Calculated properties

We ran PBEsol on ordered Cs0.5K0.5TlPb (P4mm) and found that its volume is 38.3 Å³ per atom.

We ran BEEF-vdW on Ga3AlBP5 (R3m) and found that its volume is 19.2 Å³ per atom.

We ran PBEsol on Ta3Ru3Pd2 (Pmmm) (-0.75% biaxial strain parallel to (100)) and found that its volume is 15.0 Å³ per atom.

We ran MACE-MPA-0+D3(BJ) (machine-learned potential) on Ga4SeS3 (Pm) and found that its volume is 22.8 Å³ per atom.

We ran LDA on uranium monoarsenide (Fm-3m) and found that its volume is 22.3 Å³ per atom. Experimentally, it has a volume of 23.96 Å³/atom (diffraction).

We ran r²SCAN+D3(BJ) on C2H4S2 (Pna2_1) (P = 1.5 GPa) and found that its volume is 12.1 Å³ per atom.

When BaGd2Te3 (C2/m) is calculated with r2SCAN, the volume is 34.0 Å³ per atom.

When PdAu5Zn4 (Cmmm) is calculated with r2SCAN, the volume is 15.7 Å³ per atom.

We ran PBEsol on Co2RuNiCu3 (Fmm2) (I4mm chemical order, 0% hetero-pairs) and found that its volume is 11.3 Å³ per atom.

When YAgSSe (P2_1) (P = 8 GPa) is calculated with PBEsol, the volume is 19.9 Å³ per atom.

We ran HSE06 on germanium carbide (P3m1) (P = 2 GPa) and found that its volume is 11.7 Å³ per atom.

When C4H12Si (Pnma) (P = 6 GPa) is calculated with HSE06+D3, the volume is 6.8 Å³ per atom.

When PdIn2 (I4/mcm) is calculated with BLYP, the volume is 23.4 Å³ per atom.

We ran SevenNet-l3i5 (machine-learned potential) on Ni8B3C (P422) and found that its volume is 8.7 Å³ per atom.

We ran rVV10 on C8H9NSe (P-1) and found that its volume is 10.3 Å³ per atom.

When V3PdN (Pm-3m) is calculated with BEEF-vdW, the volume is 12.3 Å³ per atom.

When SbCl5 (P63/mmc) is calculated with LDA, the volume is 28.1 Å³ per atom. Experiment gives SbCl5 (P63/mmc) a volume of 31.50 Å³/atom (diffraction).

When ZrTi2Si3 (I4/mmm) is calculated with r2SCAN, the volume is 17.2 Å³ per atom.

When RuAl2 (Pnma) is calculated with PET-OMat-S (machine-learned potential), the volume is 14.1 Å³ per atom.

We ran r2SCAN on Hg2C (Fm-3m) and found that its volume is 18.0 Å³ per atom.

When Mn2Au4Cu3 (C2/m) is calculated with HSE06, the volume is 15.5 Å³ per atom.

When Hg4SSe2Te (R3m) (+1.5% biaxial strain in the (10-10) plane) is calculated with PBEsol, the volume is 29.8 Å³ per atom.

We ran PET-MAD-S 1.6+D3(BJ) (machine-learned potential) on C7H7NO3S (P-1) (P = 4 GPa) and found that its volume is 8.2 Å³ per atom. As measured, C7H7NO3S (P-1) at ambient pressure has a volume of 10.10 Å³/atom (120 K, diffraction).

When ordered LaNiSn0.5Si0.5As (P4mm) is calculated with r2SCAN, the volume is 21.7 Å³ per atom.

We ran MACE-MPA-0 (machine-learned potential) on In3Ga4P6As (R3m) and found that its volume is 23.8 Å³ per atom.

When La6SbBi5 (C2/m) (+1.5% [100] uniaxial strain) is calculated with r2SCAN, the volume is 36.8 Å³ per atom.

We ran rVV10 on In2Al5GaTe4S4 (Cm) (+3.6% biaxial strain in the (100) plane) and found that its volume is 28.9 Å³ per atom.

When dipotassium trisulfide (Cmc2_1) (+0.8% [100] uniaxial strain) is calculated with PBEsol, the volume is 26.2 Å³ per atom. In the lab, unstrained K2S3 (Cmc21) shows a volume of 27.08 Å³/atom (diffraction).

We ran MACE-MPA-0 (machine-learned potential) on PbMgLa2O5 (Immm) and found that its volume is 15.4 Å³ per atom.

We ran BEEF-vdW on CaRh5 (P6/mmm) and found that its volume is 17.5 Å³ per atom.

We ran HSE06+D3 on ordered HfPtS1.5Se2.5 (P3m1) and found that its volume is 22.6 Å³ per atom.

When ordered Ba0.5Sr0.5MgAg (Cmmm) is calculated with PBEsol, the volume is 28.8 Å³ per atom.